Simulation summary

| Compound | Space group | System | Functional | Remark | Result | measured |
|---|---|---|---|---|---|---|
| ordered Ge0.2Si0.8C | No. 160 | - | SevenNet-0 (machine-learned potential) | - | shear modulus (Hill average) 115.8 GPa; Young's modulus (Hill average) 291.7 GPa; elastic constant C11 386.6 GPa; elastic constant C12 127.4 GPa; elastic constant C13 94.38 GPa; elastic constant C33 410.8 GPa | - |
| SnC2SiO8 | No. 71 | - | MACE-MPA-0 (machine-learned potential) | doubtful: it relaxed to a cell whose proportions differ from the given one's by over 8%; without LO-TO splitting | highest zone-center phonon 1195 cm⁻¹ | - |
| K4Sb3 | No. 63 | - | PET-OMat-S (machine-learned potential) | - | lowest optical phonon at the zone centre (negative if imaginary) 32.41 cm⁻¹ | - |
| Ge2VSbTe5 | No. 156 | (0001) plane strained biaxially by -0.75% | rev-vdW-DF2 | - | density of states within about 0.2 eV of the Fermi level 0.449 states/eV per atom; spin polarisation near the Fermi level 91.10 %; largest spin moment on one atom 2.098 μB; energy relative to the unstrained cell 0.877 meV/atom; mean in-plane stress, positive in tension -0.629 GPa | - |
| Cd2Zn2S3Se | No. 156 | - | PBEsol0 | - | computed smallest direct gap 2.391 eV | - |
| Ge4S2SeTe | Pm | - | rev-vdW-DF2 | - | hole mass (harmonic mean over directions) 0.290 m_e | - |
| CdSiN2 | No. 187 | - | PBE | - | density of states within about 0.2 eV of the Fermi level 0.449 states/eV per atom; mean Fermi velocity 4.033 10⁵ m/s | - |
| W3AlC2 | No. 194 | (0001) plane strained biaxially by +2.25% | PBEsol | - | computed band gap 0.0 eV | - |
| BaHfGe2Cl | No. 9 | -2.4% uniaxial deformation along [100] | r²SCAN | - | lattice constant a 16.01 Å; lattice constant b 5.421 Å; lattice constant c 6.177 Å; density 6.301 g/cm³; mean distance to the nearest neighbour 2.700 Å; shortest distance from Cl to its first shell of neighbours 2.608 Å | - |
| ordered Sn0.25Si0.25Ge0.5 | No. 115 | - | PBEsol | - | lattice constant a 4.110 Å; lattice constant c 5.851 Å; density 4.906 g/cm³; mean distance to the nearest neighbour 2.485 Å | - |
| SnPbSSe | - | sheet | PBE | doubtful: it includes the strain energy of another functional's geometry | formation energy -0.4 eV per atom | - |
| zinc-blende SiGe | F-43m | - | PBEsol | doubtful | density 3.936 g/cm³; mean distance to the nearest neighbour 2.399 Å; lattice constant a 5.539 Å; mean distance from the Ge site to its 4 nearest neighbours 2.399 Å | - |
| HfO2 | P42/nmc | +2% uniaxial strain along [001], other dimensions held | PET-OMat-S (machine-learned potential) | - | lowest optical phonon at the zone centre (negative if imaginary) 38.19 cm⁻¹ | - |
| 10H-ZnS | P63mc | +2.4% uniaxial strain along [0001] | LDA | - | computed band gap 1.9 eV | unstrained ZnS (β, zincblende, F-43m): band gap = 3.84 eV |
| Li2GaAlGe2 | No. 160 | - | PBE | - | shear modulus (Hill average) 44.64 GPa; Young's modulus (Hill average) 104.8 GPa; elastic constant C11 115.7 GPa; elastic constant C12 22.83 GPa; elastic constant C13 21.11 GPa; elastic constant C33 119.8 GPa | - |
| ordered Cd0.5Hg0.5S | No. 160 | +2.4% biaxial strain parallel to (0001), zero out-of-plane strain | PBE | - | energy relative to the unstrained cell 10.22 meV/atom; mean in-plane stress, positive in tension 2.611 GPa | - |
| anhydrous lithium hydroxide | No. 63 | - | PBE+D3(BJ) | - | volume 7 Å³ per atom | LiOH (P4/nmm): volume = 9.08 Å³/atom (diffraction) |
| HfCrW | No. 74 | - | PBE | - | density 13.78 g/cm³; mean distance to the nearest neighbour 2.728 Å; lattice constant a 5.144 Å; lattice constant b 5.311 Å; lattice constant c 7.309 Å; mean distance from the Cr site to its 6 nearest neighbours 2.590 Å | - |
| NbWMo2S8 | No. 8 | - | PBE+D3(BJ) | doubtful | density of states within about 0.4 eV of the Fermi level 0.240 states/eV per atom | - |
| ordered In0.5Ga0.5Te | - | two-dimensional structure | PBE+D3(BJ) | doubtful | electron affinity 3.9 eV | - |
| Mn15Co | Pm-3m | - | PBE | - | density of states within about 0.4 eV of the Fermi level 1.587 states/eV per atom; spin polarisation near the Fermi level 59.24 %; largest spin moment on one atom 2.028 μB | - |
| tetragonal bismuth(III) oxyiodide | - | (001) plane strained biaxially by +1.6% | PBE+D3(BJ) | without LO-TO splitting | highest zone-center phonon 414 cm⁻¹ | - |
| hafnium(IV) silicate | No. 5 | 4 GPa | r2SCAN+rVV10 | - | hole mass (harmonic mean over directions) 2.922 m_e | - |
| spinel LiTi2O4 | No. 227 | (001) plane strained biaxially by +1.5% | PET-MAD-S 1.6 (machine-learned potential) | - | energy relative to the unstrained cell 3.137 meV/atom; mean in-plane stress, positive in tension 3.147 GPa | - |
| Pt | Fm-3m | - | AM05 | - | volume 15 Å³ per atom | volume = 15.08 Å³/atom (diffraction) |
| rock-salt muriate of potash | - | (001) plane strained biaxially by -1.2% | MACE-MPA-0 (machine-learned potential) | - | volume 32 Å³ per atom | unstrained KCl (Fm-3m): volume = 31.08 Å³/atom (298 K, diffraction) |
| ScGe2SbTe5 | No. 156 | (0001) plane strained biaxially by +2.4% | rev-vdW-DF2 | - | hole mass (harmonic mean over directions) 0.124 m_e; energy relative to the unstrained cell 7.933 meV/atom; mean in-plane stress, positive in tension 1.788 GPa | - |
| MgMnBi | No. 216 | - | PET-OMat-S (machine-learned potential) | - | formation energy 0.2 eV per atom | - |
| GaAl3O6 | R-3 | R-3 order with 50% unlike pairs | PBEsol | - | formation energy -2.8 eV per atom | - |
| Cd3InAlO6 | No. 160 | - | PBE | doubtful: it includes the strain energy of another functional's geometry | formation energy -1.4 eV per atom | - |
| PbSi7C8 | No. 156 | +0.75% uniaxial deformation along [0001] | LDA | doubtful: the gap is so narrow that the bands may be crossed or inverted | computed smallest direct gap 0.840 eV | - |
| Al2InGaO6 | No. 146 | +0.8% uniaxial deformation along [11-20] | PBEsol | - | energy relative to the unstrained cell 0.532 meV/atom; uniaxial stress, positive in tension 2.441 GPa | - |